Simulation summary

* In3AlPSb3 (Amm2): PET-MAD-S 1.6 (machine-learned potential) shear modulus (Hill average) 22.20 GPa, Young's modulus (Hill average) 57.77 GPa, Poisson's ratio (Hill average) 0.301, Vickers hardness (empirical estimate) 3.353 GPa, longitudinal speed of sound in a polycrystal 3.903 km/s, transverse speed of sound in a polycrystal 2.082 km/s
* KAgF2 (P63/mmc): DFT-PBEsol hole mass (harmonic mean over directions) 5.352 m_e, shear modulus (Hill average) 5.18 GPa, Young's modulus (Hill average) 15.04 GPa, elastic constant C11 64.13 GPa, elastic constant C12 43.79 GPa
* 2H beta-CuCNS, -0.5% equibiaxial strain in (10-10): optPBE-vdW volume 18 Å³ per atom [measured: unstrained CuCNS (Pbca): volume 16.53 Å³/atom (diffraction)]
* 211 MAX phase vanadium aluminum carbide: SOGGA (remark: without LO-TO splitting) top optical phonon 733 cm⁻¹
* RbLiZnS2 (C2/c), +4.5% equibiaxial strain in (100), other strain components zero: DFT-PBEsol energy relative to the unstrained cell 21.86 meV/atom, mean in-plane stress, positive in tension 3.247 GPa
* CdGaSbTe (R3m): DFT-HSE06 theoretical smallest direct gap 0.603 eV
* Sc6TeS12 (R-3): SOGGA energy of formation -1.4 eV per atom
* beta-germanium nitride (P63/m): DFT-PBEsol volume 12 Å³ per atom
* Zr2Ti3VO2 (Imm2), -3.6% uniaxial strain along [010], other dimensions held: DFT-PBEsol density of states within about 0.2 eV of the Fermi level 0.631 states/eV per atom, energy relative to the unstrained cell 17.05 meV/atom, uniaxial stress, positive in tension -11.20 GPa
* Pt3Ni2Ag (P4/mmm): DFT-PBEsol elastic constant C13 185.3 GPa, elastic constant C33 273.1 GPa, elastic constant C44 95.20 GPa, largest spin moment on one atom 0.712 μB, Poisson's ratio (Hill average) 0.341, longitudinal speed of sound in a polycrystal 4.522 km/s
* barium titanate (BaTiO3) (Amm2), shear strain of +1.5% between the [001] and [010] directions: DFT-PBEsol energy relative to the unstrained cell 0.198 meV/atom, shear stress 0.355 GPa
* Ga3AlN3P (P3m1): DFT-r2SCAN volume 13 Å³ per atom
* Zr2InS (R3m): DFT-HSE06 (remark: doubtful: it includes the strain energy of another functional's geometry) energy of formation -1.0 eV per atom
* SnZrCl6 (R-3), uniaxial strain ε = +0.8% along [0001]: DFT-r2SCAN volume 28 Å³ per atom
* SnMoTe4 (P-6m2), constrained to the TiMoTe4 lattice: rVV10 theoretical band gap 0.0 eV
* TaIrCu4 (F-43m): DFT-PBEsol density of states within about 0.2 eV of the Fermi level 0.249 states/eV per atom, shear modulus (Hill average) 101.1 GPa, Young's modulus (Hill average) 265.6 GPa, elastic constant C11 389.6 GPa, elastic constant C12 161.8 GPa, elastic constant C44 93.35 GPa